First-principles data

crystal & space group & method & volume [Å³/atom] & experimental value \\
\hline
Fe₂UGe₂ & I4/mmm & DFT-r2SCAN & 17.0 & - \\
In3Ti2Cl9 & Cmc21 & r2SCAN+U+rVV10 & 26.2 & - \\
Sc3ZrFe8 & R3m & DFT-r2SCAN & 14.6 & - \\
CsPtSn2 & Cmcm & DFT-r2SCAN & 31.4 & - \\
Fe$_4$Ir$_3$Pd & No. 47 & DFT-r2SCAN & 13.4 & - \\
AgCu$_2$F$_8$ & No. 14 & DFT-r2SCAN & 12.4 & - \\
Ba$_2$ZnF$_8$ & No. 12 & DFT-r2SCAN & 14.7 & - \\
CeEuB$_8$ & No. 65 & DFT-r2SCAN & 10.6 & - \\
Fe$_5$Co$_2$Ni$_3$ & No. 12 & DFT-r2SCAN & 11.4 & - \\
La2ScIr3Ge4 & P-4m2 & DFT-r2SCAN & 19.8 & - \\
Rh$_4$ZnAl$_3$ & No. 47 & DFT-r2SCAN & 13.2 & - \\
SrCePt$_2$As$_2$ & No. 164 & DFT-r2SCAN & 22.7 & - \\
Rb$_2$YF$_5$ & No. 62 & DFT-r2SCAN & 17.8 & - \\
Rb2NiPu3O12 & R-3m & DFT-r2SCAN & 16.6 & - \\
C28H24Cl2CuN16O8 & P-1 & r2SCAN+rVV10 & 10.0 & - \\
NaYPd$_6$O$_8$ & No. 200 & DFT-r2SCAN & 11.9 & - \\
Na5UO2(HSO4)(SO4)3·H2O & P-1 & DFT-r2SCAN & 12.4 & volume = 12.53 Å³/atom (293 K, diffraction) \\
Bi$_2$CuRuO$_6$ & No. 14 & r2SCAN+U & 12.6 & - \\
Sc$_4$SiBr$_6$ & No. 55 & r2SCAN+rVV10 & 28.4 & - \\
NpPa₂AcO₈ & I-4m2 & DFT-r2SCAN & 14.2 & - \\
ZnCr$_2$(PO$_4$)$_2$ & No. 15 & r2SCAN+U & 12.2 & - \\
Li$_3$Au$_3$In$_2$ & No. 160 & DFT-r2SCAN & 17.4 & - \\
Sr2AlMoO6 & I4/mmm & r2SCAN+U & 11.6 & - \\
Ba$_5$Si$_2$N$_6$ & No. 12 & DFT-r2SCAN & 19.0 & Ba5Si2N6 (P212121): volume = 18.66 Å³/atom (diffraction) \\
C$_2$N$_3$S$_3$ & No. 14 & r2SCAN+rVV10 & 15.0 & - \\
PdCu$_3$Zn$_4$ & No. 139 & DFT-r2SCAN & 12.9 & - \\
Co2MnO6 & P-1 & r2SCAN+U+rVV10 & 10.1 & - \\
ScAgAu$_2$Ga$_2$ & No. 164 & DFT-r2SCAN & 17.7 & - \\
TiAgAl$_2$ & No. 123 & DFT-r2SCAN & 16.1 & - \\
BaSr$_2$Cu & No. 63 & r2SCAN+rVV10 & 42.8 & - \\
Hf2Co3Ga4 & Fmmm & DFT-r2SCAN & 14.5 & - \\
CaY$_5$ & No. 189 & DFT-r2SCAN & 34.5 & - \\